1. Bi (P6$_3$/mmc), (11$\bar{2}$0)-oriented surface, 10.7 Å thick: r2SCAN (remark: doubtful) WF 3.99 eV; vs expt.: Bi (A7, R-3m): work function 4.36 eV (photoelectric)
2. Au6Cu5In (P2/m), (001) surface, 6.6 Å film: PBEsol WF 5.05 eV
3. CoFe$_4$Ga (P4/mmm), (101)-oriented surface, 10.8 Å thick: N12 WF 3.80 eV
4. MnFe2Ni3 (C2/m), (100) surface, 3.7 Å film: PBEsol WF 4.40 eV
5. Co$_3$Fe$_2$Pt$_4$ (C2/m), (001)-oriented surface, 7.5 Å thick: PBEsol WF 4.62 eV
6. AlFe$_5$Mn$_2$ (I4/mmm), (100)-oriented surface, 7.7 Å thick: PBEsol WF 4.91 eV
7. AlSi$_2$Y (P$\bar{3}$m1), (10$\bar{1}$1)-oriented surface, 6.7 Å thick: HSE06 WF 4.34 eV
8. Ru$_3$Ti$_5$, (110)-oriented film, roughly 9 Å in thickness, outermost Ru sites occupied by Fe: HISS WF 4.33 eV
9. Al$_2$IrLa (R3m), (11$\bar{2}$0)-oriented surface, 10.9 Å thick: vdW-DF WF 3.40 eV
10. Ca$_5$GeZn$_4$, (110)-oriented film, ≈10-Å-thick layer with the outermost Ca substituted by Sr, indices in the ordered crystal's lattice basis: PBEsol WF 2.77 eV
11. V3CoNi2 (P4/mmm), (110) surface, 7.1 Å film: r2SCAN WF 4.43 eV
12. tetragonal FeSi$_2$, (101)-oriented surface, 11.9 Å thick: r2SCAN WF 4.58 eV; vs expt.: FeSi2 (Cmce): work function 4.7 eV (film, ultraviolet photoelectron spectroscopy)
13. Cu$_6$InSn (P$\bar{6}$m2), (11$\bar{2}$0)-oriented surface, 5.4 Å thick: r2SCAN WF 4.43 eV
14. BiF$_6$Fr$_2$, (10$\bar{1}$1)-oriented film, ≈8-Å-thick layer with the outermost F substituted by Cl, indices in the ordered crystal's lattice basis: HSE06 (remark: doubtful) WF 6.65 eV
15. Pu (Fddd), (010) surface, 9.7 Å film: r2SCAN+SOC WF 3.15 eV
16. Cu$_2$Ga$_2$MgSc (P$\bar{3}$m1), (11$\bar{2}$0)-oriented surface, 8.5 Å thick: HISS+SOC WF 4.23 eV
17. Co$_2$Ni$_6$Pd (C2/m), (001)-oriented surface, 21.3 Å thick: PBEsol WF 4.64 eV
18. IrRuScZr (F$\bar{4}$3m), (110)-oriented surface, 11.4 Å thick: r2SCAN WF 4.18 eV
19. CN$_2$NbTi$_2$ (I4/mmm), (110)-oriented surface, 8.6 Å thick: r2SCAN WF 3.08 eV
20. AuSbYb (P6$_3$mc), (10$\bar{1}$0)-oriented surface, 4.0 Å thick: r2SCAN+D4+SOC WF 3.94 eV
21. AlCuNi (Cmcm), (001)-oriented surface, 7.6 Å thick: HSE12s WF 4.69 eV
22. C$_2$SeSnTi$_4$ (P$\bar{6}$m2), (11$\bar{2}$0)-oriented surface, 8.0 Å thick: PBEsol WF 3.86 eV
23. Ba$_2$MnSe$_6$Ti (P$\bar{3}$m1), (10$\bar{1}$0)-oriented surface, 6.0 Å thick: r2SCAN (remark: not the ground state) WF 4.09 eV
24. CaY2Pd (P4/mmm), (110) surface, 7.5 Å film: r2SCAN WF 2.94 eV
25. As$_2$Mo (Cmc2$_1$), (110)-oriented surface, 9.3 Å thick: optB88-vdW WF 4.96 eV
26. CrB-type BNi, (001)-oriented surface, 5.9 Å thick: PBEsol WF 5.28 eV
27. Nb3W4 (R-3m), (10-11) surface, 7.7 Å film: r2SCAN WF 4.19 eV
28. Sc4PdCu2Ga (R-3m), (10-10) surface, 6.6 Å film: HSE06 WF 3.34 eV
29. NiTi$_3$, (001)-oriented film, roughly 8 Å in thickness, outermost Ni sites occupied by Pt: PBEsol WF 4.17 eV
30. ε-NNi$_3$, (11$\bar{2}$0)-oriented surface, 4.5 Å thick: r2SCAN+rVV10 WF 4.71 eV
31. CrRuTa$_6$ (I4/mmm), (100)-oriented surface, 6.7 Å thick: vdW-DF-cx WF 4.27 eV
32. Ir$_5$MgMo$_4$ (P4/mmm), (110)-oriented surface, 7.8 Å thick: r2SCAN WF 4.69 eV